crystal & symmetry & system & method & computed band gap [eV] & experiment \\
\hline
MnPtSb & No. 215 & - & WC & 0.00 & - \\
Ba$_2$OCl$_2$ & No. 65 & - & PBE+D3(BJ) & 2.95 & - \\
V5C2N3 & R-3m & - & PBEsol & 0.00 & - \\
ordered TiSi$_{0.5}$Ge$_{0.5}$ & No. 10 & -2.4% uniaxial strain along [100] & PBE & 0.00 & - \\
ordered AgCl$_{0.25}$I$_{0.75}$ & No. 156 & +2% uniaxial strain along [11-20], other dimensions held & LDA & 0.82 & - \\
Na$_4$CuPdF$_8$ & No. 2 & - & HSE06 & 3.47 & - \\
HfTiS4 & Cmmm & +4.5% biaxial strain in the (001) plane & HSE06 & 0.76 & - \\
zinc-blende GaP & F-43m & - & HSE06@PBE & 2.23 & band gap = 2.3 eV (p-type) \\
In$_2$AlP$_3$ & No. 156 & - & GW (G0W0@PBEsol) & 1.90 & - \\
Ge3SiO8 & P2/m & -1.6% uniaxial strain along [001] & GLLB-SC & 3.86 & - \\
RbFeF4 & P4/mmm & +3% biaxial strain in the (001) plane & HSE06 & 4.63 & - \\
zinc sulfide & No. 194 & - & HSE03 & 1.31 & ZnS (sphalerite, F-43m): band gap = 3.6 eV (at Γ) \\
ordered Mg$_{0.5}$Zn$_{0.5}$O & No. 166 & -2.25% uniaxial strain along [0001], other dimensions held & PBE+U+D3(BJ)-ATM & 2.99 & Mg0.5Zn0.5O (alloy): band gap = 4.5 eV (film, metastable solid solution) \\
Li$_2$CuAlN$_2$ & No. 31 & - & PBE & 0.00 & - \\
In$_3$ScO$_6$ & No. 146 & -2.25% biaxial strain in the (0001) plane & HSE06 & 3.86 & - \\
ordered Sc$_{0.25}$In$_{0.75}$N & No. 156 & +1.6% biaxial strain in the (0001) plane & rSCAN & 0.93 & - \\
Pt$_3$Pb$_2$TeS & No. 160 & -0.5% uniaxial strain along [0001] & PBE & 0.00 & - \\
AlGaO3 & Pnma & - & PBE & 2.45 & AlGaO3 (alloy, R-3c): band gap = 6.45 eV (film, XPS energy-loss onset) \\
In$_2$AlAsSb$_2$ & No. 6 & - & r2SCAN & 0.30 & - \\
Ba5Bi3 & P63/mcm & - & revTPSS & 0.00 & - \\
K2SeBr6 & Fm-3m & - & GW (G0W0@PBEsol) & 2.91 & - \\
Cs$_6$OBr$_4$ & No. 167 & - & HSE06+D3(BJ) & 2.85 & - \\
TaSbO$_5$ & No. 38 & - & PBEsol & 1.21 & - \\
Sr$_2$Mg$_3$As$_2$O$_2$ & No. 139 & - & PBEsol & 1.19 & - \\